According to PBEsol, MnGaGe (P4/nmm) has a N(E) within ~0.2 eV of E_F of 0.558 states/eV per atom, a DOS spin polarization near E_F of 4.44 % and a largest local magnetic moment (spin contribution) of 2.160 μB. As measured, it has an ordered moment of 1.66 μB (Cu2Sb type, for Mn, M(I) site).
At the PBE level, jadeite (AlNaSi₂O₆) (C2/c) shows a formation energy from the elements of -2.8 eV atom⁻¹. When AlNaSi2O6 (C2/c) is measured, the formation enthalpy is -3020 kJ/mol (jadeite, 298 K).
According to PBEsol, Rb₃CsCl₄ (Im-3m) has a mass density of 3.595 g/cm³, an avg. NN distance r_NN of 3.415 angstrom, a length of lattice vector a of 7.887 angstrom, an average distance from Rb to its 8 nearest neighbors of 3.415 angstrom and an average distance from Cs to its 8 nearest neighbors of 3.415 angstrom.
According to HSE06@PBE, the (11-20) surface of AlYO₃ (R-3c) (film 5.3 angstroms in thickness) has an electron affinity (EA) of 2.0 eV.
At the r2SCAN level, the (010) surface of Sc₂Se₃ (Pnma) (film 3.8 angstroms in thickness) shows an electron affinity (EA) of 4.1 eV.
According to PBEsol, the (100) surface of HfSiO (P4/nmm) (film 6.5 angstroms in thickness) has an electron work function of 4.2 eV.
According to PBE, the Zn(Mg) defect in Ag₃Mg (Cmmm) (1/8 substitution) has a length of lattice vector a of 5.840 angstrom, a b-axis lattice constant of 8.159 angstrom, a lattice parameter c of 3.021 angstrom, a mean dopant-site bond length (CN = 12) of 2.916 angstrom and a relative change in volume per atom of -0.769 %.
At the SevenNet-l3i5 (machine-learned potential) level, the (010) surface of GaAlIn₂P₄ (Cm) (film 8.1 angstroms in thickness) shows a specific surface energy of 0.7 J/m².
At the LDA level, Co₂MoHfSi₂ (Pmn2₁) shows an atomic volume of 13 A^3/atom.
At the PBEsol level, the (110) surface of B2 AlCo (Pm-3m) (film 5.9 angstroms in thickness) shows an electron work function of 4.9 eV.
At the r2SCAN level, the (101) surface of Sn₂Mn (I4/mcm) (film 6.2 angstroms in thickness) shows an electron work function of 4.3 eV.
According to SevenNet-0 (machine-learned potential), Zn3S2Se (Imm2) has an atomic volume of 21 A^3/atom.
At the PBEsol level, Cd2GeSiO6 (P21/c) shows an atomic volume of 10 A^3/atom.
According to HSE06@PBE, the (100) surface of monoclinic AlGaO₃ (film 5.8 angstroms in thickness) has a VBM depth below vacuum of 8.2 eV.
According to PBEsol, a two-dimensional structure of ReMoSe₃S has a calculated band gap of 0.0 eV.
At the rev-vdW-DF2 level, the In(Ge) defect (site 1 of 2) in 4H-Ge (1/32 substitution) (remark: doubtful: it includes the strain energy of another functional's geometry) shows a substitution energy E_sub of 0.6 eV.
According to LDA, Ni (Fm-3m) has a N(E) within ~0.2 eV of E_F of 1.705 states/eV per atom, a mean Fermi velocity ⟨v_F⟩ of 2.804 10⁵ m/s, a DOS spin polarization near E_F of -80.26 % and a largest local magnetic moment (spin contribution) of 0.645 μB. Experiment gives it an ordered moment of 0.6 μB (for Ni, reduced to saturation at 0 K).
At the LDA level, the (110) surface of WGe₂ (I4/mmm) (film 11.7 angstroms in thickness) shows a N(E) within ~0.2 eV of E_F of 0.616 states/eV per atom.
According to optB88-vdW, MgSb₂ (P2₁/m) has a N(E) within ~0.2 eV of E_F of 0.318 states/eV per atom.
At the PBE+D3(BJ) level, a two-dimensional structure of MoW₂S₆ (Cm) (1-layer-thick film) shows an avg. NN distance r_NN of 2.406 angstrom, a thickness excluding van der Waals radii of 3.152 angstrom, a length of lattice vector a of 3.157 angstrom and a b-axis lattice constant of 16.40 angstrom.
At the optB86b-vdW level, a two-dimensional structure of Nb₂STe₃ shows a N(E) within ~0.4 eV of E_F of 0.698 states/eV per atom.
At the PBE level, Ge₃Si₂C (P3m1) shows a N(E) within ~0.4 eV of E_F of 0.103 states/eV per atom.
According to PBEsol, a two-dimensional structure of GaInSe₂ (remark: doubtful) has a VBM depth below vacuum of 5.8 eV.
According to MACE-MPA-0 (machine-learned potential), the V(As)× defect (site 2 of 3) in In₄PAs₃ (P3m1) (32-site supercell, all Δμ = 0 relative to the elemental phases) has a formation energy of 2.0 eV.